Q: What does rev-vdW-DF2 give for HfPt2Se5Te (space group P3m1) (remark: doubtful: the gap is so narrow that the bands may be crossed or inverted)?
A: The calculated Eg is 0.03 eV.

Task: estimate the DFT (PBEsol) result for LaZn4Ag2 (space group I4/mmm).
Answer: volume 17.5 A^3/atom

Task: estimate the SG4 result for LaIn (space group Cmcm).
Answer: ΔEf -0.47 eV atom⁻¹

Task: estimate the optPBE-vdW result for PtTe5 (space group Cmmm) (at 4.5 GPa) (remark: without LO-TO splitting).
Answer: ω_max(Γ) 157 cm⁻¹

Q: What does SevenNet-0+D3(BJ) (machine-learned potential) give for Ga2O3 (space group Pnma) (remark: doubtful: the cells may differ in a second way, such as a distortion that only some of them made, so their differences needn't come from the stated change)?
A: The volume is 11.5 A^3/atom.
In the lab, Ga2O3 (C2/m) shows a volume of 10.44 Å³/atom (273 K, diffraction).

Q: What does DFT (r2SCAN) give for MnPt5 (space group P2/m)?
A: The a-axis length is 3.893 angstrom, the unit-cell parameter b is 3.907 angstrom, the c is 6.268 angstrom, the mass density is 18.88 g cm⁻³, the average nearest-neighbour interatomic distance is 2.739 angstrom and the mean Mn–neighbor distance (12 nearest neighbors) is 2.760 angstrom.

Q: What does rev-vdW-DF2 give for HfSe2 (space group R-3m) (remark: without LO-TO splitting)?
A: The ω_max(Γ) is 211 cm⁻¹.

Task: estimate the DFT (PBEsol) result for Ca2O2Br3 (space group C2/m).
Answer: volume 24.6 A^3/atom

Q: What does WC give for Ba2LuO3Cl (space group P4/nmm)?
A: The conduction-band effective mass is 0.71 m_e.

Q: What does DFT (PBEsol) give for wurtzite-derived Zn3MoN4?
A: The frequency of the lowest Γ-point optical mode (negative values denote imaginary frequencies) is 104.2 cm⁻¹.

Q: What does DFT (r2SCAN) give for Ge6MoWCo4 (space group I4/mmm)?
A: The density of electronic states g(E) within roughly 0.4 eV on either side of the Fermi level is 0.771 states/eV per atom.

Q: What does PET-OMat-S (machine-learned potential) give for Hf2RuPd (space group P4/mmm)?
A: The elastic constant C44 is 57.86 GPa, the isotropic Poisson ratio (VRH) is 0.363, the vL (polycrystal) is 4.186 km/s, the vt (polycrystal) is 1.939 km/s and the Debye temperature from elastic constants is 249.4 K.

Q: What does MACE-MPA-0 (machine-learned potential) give for Sr2CdPAs (space group P21/m)?
A: The ΔEf is -0.87 eV atom⁻¹.

Task: estimate the PET-OMat-S (machine-learned potential) result for Rh5Cu (space group P4/mmm) (remark: without LO-TO splitting).
Answer: ω_max(Γ) 237 cm⁻¹

Q: What does hybrid DFT (HSE06) give for GeS2 (space group I-42d) (under biaxial strain of +2.4% in the (110) plane, other dimensions fixed)?
A: The calculated minimum vertical band gap is 3.802 eV, the strain-induced change in total energy is 5.032 meV per atom and the mean in-plane stress (negative in compression) is 1.301 GPa.

Task: estimate the DFT (LDA) result for Li2ZnSnS4 (space group I-42m).
Answer: frequency of the lowest Γ-point optical mode (negative values denote imaginary frequencies) 90.82 cm⁻¹

Task: estimate the PET-OMat-S (machine-learned potential) result for MgZnSe2 (space group I-42d).
Answer: elastic constant C44 29.17 GPa, isotropic Poisson ratio (VRH) 0.315, vL (polycrystal) 4.383 km/s, vt (polycrystal) 2.280 km/s and Debye temperature from elastic constants 258.8 K

Q: What does DFT (r2SCAN) give for Cu5Pb (space group R32) (remark: without LO-TO splitting)?
A: The ω_max(Γ) is 208 cm⁻¹.

Task: estimate the HSE12 result for BaSrCrTaO6 (space group F-43m) (under 4 GPa) (remark: not the ground state).
Answer: frequency of the lowest Γ-point optical mode (negative values denote imaginary frequencies) 86.63 cm⁻¹

Task: estimate the DFT (PBEsol) result for Hf3SnSe8 (space group P2).
Answer: density of electronic states g(E) within roughly 0.4 eV on either side of the Fermi level 0.238 states/eV per atom

Task: estimate the hybrid DFT (HSE06) result for HfAsBi (space group P4/nmm) (remark: doubtful).
Answer: density of electronic states g(E) within roughly 0.4 eV on either side of the Fermi level 0.123 states/eV per atom

Task: estimate the BEEF-vdW result for B8 MgTe.
Answer: volume 27.0 A^3/atom
Experimentally, MgTe (P63mc) has a volume of 33.00 Å³/atom (diffraction).

Q: What does SevenNet-0+D3(BJ) (machine-learned potential) give for ThCdNAs (space group R-3m) (+0.75% [11-20] uniaxial strain) (remark: without LO-TO splitting)?
A: The ω_max(Γ) is 550 cm⁻¹.

Task: estimate the PBEsol+SOC result for TaNb5Ru2 (space group I4/mmm).
Answer: calculated Eg 0.00 eV